When Ag2CuSn (Pmn21) (-0.5% biaxial strain in the (001) plane) is calculated with DFT (PBEsol), the DOS near EF (about ±0.2 eV) is 0.267 states/eV per atom, the strain energy is 0.343 meV per atom and the mean in-plane stress (negative in compression) is -0.623 GPa.

We ran MACE-MPA-0 (machine-learned potential) on MgZnSi2As4 (I-4) (-2.4% uniaxial strain along [110]) and found that its V/N is 23.1 Å³/atom.

We ran DFT (PBE) on NaBr (Pm-3m) (on the lattice of NaCl) and found that its me* is 0.28 m_0.

We ran DFT (PBEsol) on K3TaNb2O9 (P4/mmm) (+2.25% shear strain between [001] and [110]) and found that its calculated band-gap energy is 1.53 eV.

When Sn7MgO8 (R3m) is calculated with vdW-DF-C09, the ΔHf is -1.50 eV/atom.

When TaCoAl (Cmmm) is calculated with r2SCAN meta-GGA, the DOS near EF (about ±0.2 eV) is 0.711 states/eV per atom.

We ran DFT (PBE) on LuTaS4 (P-4m2) and found that its ΔHf is -1.15 eV/atom.

We ran GW (G₀W₀@LDA) on BaSe (Fm-3m) (on the lattice of BaS) and found that its calculated band-gap energy is 2.74 eV. When unstrained BaSe (Fm-3m) is measured, the band gap is 3.58 eV.

When InGaAsSb (Pmm2) (under an applied pressure of 1.5 GPa) is calculated with PET-OMat-S (machine-learned potential), the V/N is 29.0 Å³/atom.

When Ga2AlP2Sb (P3m1) is calculated with DFT (PBE) (remark: without LO-TO splitting), the ω_max(Γ) is 382 cm-1.

We ran r2SCAN meta-GGA on ordered Ge1.5Si0.5C (P3m1) (under an applied pressure of 4 GPa) and found that its DOS near EF (about ±0.2 eV) is 0.189 states/eV per atom.

When Ag2SrSnS4 (C2/m) is calculated with r2SCAN meta-GGA, the ρ is 5.276 g/cc, the mean nearest-neighbour distance is 2.672 Å, the lattice parameter along the a axis is 12.50 Å, the lattice parameter b is 3.943 Å, the length of lattice vector c is 7.153 Å and the β angle of the conventional unit cell is 100.7 degrees.